SrRuTeO6 (P312), -1.6% uniaxial strain along [0001]
functional: PBEsol
largest spin moment on one atom: 1.231 μB
energy relative to the unstrained cell: 0.981 meV/atom
uniaxial stress, positive in tension: -1.369 GPa

CuCdHgAs2O8 (P1, triclinic)
functional: PBEsol+U
largest spin moment on one atom: 0.665 μB

PbRuTeO6 (P312, trigonal), +1% isotropic strain within the (0001) plane
functional: HISS
largest spin moment on one atom: 1.387 μB
energy relative to the unstrained cell: 2.788 meV/atom
mean in-plane stress, positive in tension: 3.163 GPa

Ni2CuAgC8N8 (Amm2, orthorhombic)
functional: CAM-B3LYP
largest spin moment on one atom: 0.755 μB

α-oxygen (O), pressurized to 1.5 GPa
functional: Hartree-Fock
largest spin moment on one atom: 0.732 μB

Ba2OsBiO6 (R-3), at 1.5 GPa
functional: HISS
remark: not the ground state
largest spin moment on one atom: 1.763 μB

Sr2K2NiO2Te2 (I4/mmm, tetragonal)
functional: HISS
remark: not the ground state
largest spin moment on one atom: 1.781 μB

ZnMnF6 (R-3, rhombohedral), lattice parameters set to ZnIrF6 values
functional: HSE06
largest spin moment on one atom: 2.661 μB

Cs3CuF6 (P-1, triclinic), pressurized to 4 GPa
functional: LDA+U
largest spin moment on one atom: 1.094 μB

AgMn2GaTe4 (I-42m, tetragonal), lattice parameters set to AgMn2InTe4 values
functional: MS0
largest spin moment on one atom: 4.380 μB

Rb2MnF5Br (I4mm, tetragonal)
functional: RS-DDH
largest spin moment on one atom: 3.003 μB

Ba2V3O9 (P2_1, monoclinic), +0.5% isotropic strain within the (001) plane
functional: BEEF-vdW
largest spin moment on one atom: 0.937 μB

CaReF6 (R-3)
functional: HSEsol
largest spin moment on one atom: 1.777 μB

monoclinic NiWO4, -3% isotropic strain within the (100) plane
functional: BLYP+U
remark: not the ground state
largest spin moment on one atom: 1.769 μB
measured: unstrained NiWO4 (P2/c): ordered moment 2.25 μB (single crystal, for Ni, single-crystal neutron diffraction)

GdVO4 (P4/nbm)
functional: TASK
largest spin moment on one atom: 6.752 μB

LiFeF4 (I-4, tetragonal)
functional: PBEsol+SOC
largest spin moment on one atom: 4.046 μB
largest orbital moment on one atom, in size: 0.014 μB

Sr2RuHgO6 (C2/m)
functional: HSE06
largest spin moment on one atom: 1.192 μB

Eu2FeH6 (Fm-3m, cubic), -0.5% isotropic strain within the (001) plane
functional: PBEsol+SOC
largest spin moment on one atom: 6.507 μB
largest orbital moment on one atom, in size: 0.392 μB

WHfVO6 (P312, trigonal)
functional: rMS-RPBEl
remark: not the ground state
largest spin moment on one atom: 2.275 μB

orthorhombic CuGeO3, -1.5% axial strain in the [010] direction
functional: PBEsol+SOC
remark: not the ground state
largest spin moment on one atom: 0.610 μB
largest orbital moment on one atom, in size: 0.057 μB

VFeF6 (R-3, rhombohedral), +2% isotropic strain within the (0001) plane
functional: r2SCAN
largest spin moment on one atom: 4.099 μB

Mg3Sc4Ir (P4/mmm, tetragonal)
functional: HSE06
remark: doubtful
largest spin moment on one atom: 0.043 μB

GdTaO4 (P2/c, monoclinic), +1% isotropic strain within the (001) plane
functional: PBEsol
largest spin moment on one atom: 6.870 μB
energy relative to the unstrained cell: 2.026 meV/atom
mean in-plane stress, positive in tension: 2.559 GPa

CdMn2SnO6 (R3, rhombohedral)
functional: LAK
largest spin moment on one atom: 4.446 μB

CuC4N2H4Cl2 (C2/m, monoclinic), pressurized to 6 GPa
functional: rVV10
largest spin moment on one atom: 0.536 μB

V2S3Se (Pm), on the lattice of Mo2S3Se
functional: r2SCAN+rVV10
largest spin moment on one atom: 1.010 μB

MoTlOCl4 (C2, monoclinic)
functional: r2SCAN
largest spin moment on one atom: 0.468 μB

Cd2MnI6 (P-31m, trigonal)
functional: HLE17
largest spin moment on one atom: 4.554 μB

GdOBr (P4/nmm, tetragonal)
functional: TASK
largest spin moment on one atom: 6.754 μB

In2MnZnF6 (Fm-3m, cubic), +1% isotropic strain within the (110) plane
functional: PBEsol
largest spin moment on one atom: 4.327 μB
energy relative to the unstrained cell: 0.866 meV/atom
mean in-plane stress, positive in tension: 0.954 GPa

CoMnO3 (R3)
functional: PBEsol+SOC
largest spin moment on one atom: 2.190 μB
largest orbital moment on one atom, in size: 0.007 μB

MgNiO2 (Pmmm, orthorhombic)
functional: r2SCAN+SOC
largest spin moment on one atom: 1.543 μB
largest orbital moment on one atom, in size: 0.077 μB